Computed values

formula	symmetry	system	functional	remark	theoretical band gap [eV]	experiment
rock-salt SnTe	Fm-3m	-	r²SCAN	doubtful: the gap is so narrow that the bands may be crossed or inverted	0.14	band gap 0.3 eV (NaCl type)
lead tin selenide Pb6SnSe7	I4/mmm, #139	ε_[001] = -1%, uniaxial	r²SCAN	-	0.37	-
germanium(IV) nitride	I-43d, #220	-	HSE06@PBE	-	2.84	-
willemite-II Si3N4	I-43d	+3% biaxial strain in the (001) plane, other dimensions held	r²SCAN	-	4.25	unstrained Si3N4 (amorphous): band gap 5.0 eV (298 K)
CoPdGeSi	P4mm, #99	-	GGA-PBEsol	-	0.00	-
tantalum molybdenum sulfide TaMoS4	P-3m1, #164	-	GGA-PBE	-	0.00	-
beta-SrSi2	I41/amd	-0.75% biaxial strain in the (001) plane	GGA-PBE	-	0.00	unstrained SrSi2 (SrSi2 type, P4332): band gap 0.04 eV (thermal gap from carrier density at 180-300 K, Hall carrier density)
ordered W0.5Mo0.5Se2	P-6m2, #187	biaxially strained by -1.2% in the (0001) plane	PBE0@PBE	-	1.89	W0.5Mo0.5Se2 (monolayer, P63/mmc): optical gap 1.57 eV (monolayer, 300 K, photoluminescence)
ordered Ga0.5Al0.5Bi	P3m1, #156	-	DFT-LDA	-	0.00	-
nickel monosilicide	P213, #198	constrained to the IrSi lattice	DFT-LDA	-	0.00	unstrained NiSi (Pnma): band gap 0 eV (metallic, no gap)
tantalum tungsten molybdenum nitride TaW2MoN4	P-3m1, #164	biaxially strained by -2.4% in the (0001) plane	GGA-PBEsol	-	0.00	-
ScBa2BiO6	P4/mmm	P4/mmm order with 67% unlike pairs	AM05	-	0.81	-